Computed values

ThCr2Si2-type BaPd$_{2}$As$_{2}$ / revTPSS / volume 20.7 Å³/atom
Eu2ZnGe2OS6 (P-421m) / optB86b-vdW / volume 22.1 Å³/atom
wurtzite GaN (P6$_{3}$mc, No. 186) / DFT-LDA / volume 11.1 Å³/atom [measured: volume = 11.52 Å³/atom (diffraction)]
HgIn2Se4 (I-4) / r²SCAN+D3 / volume 28.7 Å³/atom [measured: volume = 28.00 Å³/atom (diffraction)]
phase II CsNO$_{3}$ / BLYP / volume 20.2 Å³/atom [measured: volume = 18.00 Å³/atom (diffraction)]
Mg$_{10}$Si$_{3}$O$_{14}$(OH)$_{4}$ (Pnn2, No. 34) / PBEsol, at 300 K with vibrations, on the crystal relaxed again in that / volume 9.1 Å³/atom [measured: volume = 8.94 Å³/atom (diffraction)]
ThMn12-type TiBe$_{12}$ / DFT (PBE) / volume 8.6 Å³/atom
Ba$_{3}$Ta$_{2}$Se$_{9}$ (P2$_{1}$/c, No. 14) / vdW-DF2 / volume 32.1 Å³/atom [measured: volume = 28.37 Å³/atom (273 K, diffraction)]
CaZn$_{2}$N$_{2}$ (P$\bar{3}$m1, No. 164) / vdW-DF2 / volume 13.4 Å³/atom
Heusler Ni$_{2}$TiGa (Fm$\bar{3}$m, No. 225) / B3LYP / volume 12.9 Å³/atom [measured: volume = 12.71 Å³/atom (diffraction)]
BaCrO$_{4}$ (Pnma, No. 62) / AM05 / volume 15.4 Å³/atom [measured: volume = 15.38 Å³/atom (diffraction)]
hexagonal CrH (P6$_{3}$/mmc, No. 194) / revPBE / volume 6.8 Å³/atom
hcp Cd / rev-vdW-DF2 / volume 21.8 Å³/atom [measured: volume = 21.59 Å³/atom (diffraction)]
HfAu2 (I4/mmm) / HSEsol / volume 17.9 Å³/atom
GaMo4S8 (F-43m) / OFR2 / volume 17.7 Å³/atom [measured: volume = 17.77 Å³/atom (diffraction)]
BiVO$_{2}$(SeO$_{3}$)$_{2}$ (P2$_{1}$/c, No. 14) / PBE+D3 / volume 13.9 Å³/atom [measured: volume = 13.71 Å³/atom (293 K, diffraction)]
α-InCl (P213) / AM05 / volume 28.9 Å³/atom [measured: volume = 29.56 Å³/atom (diffraction)]
Pb3O4 (P42/mbc) / PBE0 / volume 18.9 Å³/atom [measured: volume = 18.20 Å³/atom (293 K, diffraction)]
K2SO4 (Pnma) / revPBE+D3 / volume 15.9 Å³/atom [measured: volume = 15.52 Å³/atom (296 K, diffraction)]
defect chalcopyrite ZnGa$_{2}$S$_{4}$ (I$\bar{4}$, No. 82) / r2SCAN meta-GGA / volume 21.0 Å³/atom
ScAlO3 perovskite (Pnma) / r2SCAN meta-GGA / volume 9.3 Å³/atom [measured: volume = 9.30 Å³/atom (293 K, diffraction)]
chalcopyrite ZnGeAs$_{2}$ / HSE06 hybrid DFT / volume 22.8 Å³/atom [measured: volume = 22.40 Å³/atom (diffraction)]
hexagonal ErSi$_{2}$ / SCAN / volume 18.2 Å³/atom
rutile MgF$_{2}$ / OFR2 / volume 10.8 Å³/atom [measured: volume = 10.88 Å³/atom (diffraction)]
Nd2Zr2O7 (Fd-3m) / PBE+D3 / volume 13.9 Å³/atom [measured: volume = 13.86 Å³/atom (diffraction)]
B33 HfPt (Cmcm) / rVV10 / volume 19.4 Å³/atom [measured: HfPt (Pm-3m): volume = 16.85 Å³/atom (diffraction)]
La3CuO2S3 (Pnma) / vdW-DF-cx / volume 18.7 Å³/atom [measured: volume = 19.20 Å³/atom (diffraction)]
La3Se4 (I-43d) / revPBE+D3 / volume 25.5 Å³/atom [measured: volume = 26.45 Å³/atom (diffraction)]
SnF$_{4}$ (I4/mmm, No. 139) / OFR2 / volume 13.1 Å³/atom [measured: volume = 13.01 Å³/atom (diffraction)]
monoclinic Ga$_{2}$S$_{3}$ / revTPSS / volume 22.1 Å³/atom [measured: volume = 21.34 Å³/atom (294 K, diffraction)]
Pd$_{2}$Ga (Pnma, No. 62) / HSE06 hybrid DFT / volume 14.7 Å³/atom [measured: volume = 14.43 Å³/atom (295 K, diffraction)]
Laves phase CsBi$_{2}$ (Fd$\bar{3}$m, No. 227) / BEEF-vdW / volume 41.1 Å³/atom